{"compound": "ordered Mg0.5Zn0.5O", "space_group": "Cm", "system": "ε_biax = -1.6% in the (001) plane", "method": "r²SCAN+rVV10", "calculated lowest direct bandgap [eV]": 2.323, "experimental value": "Mg0.5Zn0.5O (alloy, P63mc): band gap = 4.5 eV (film)"}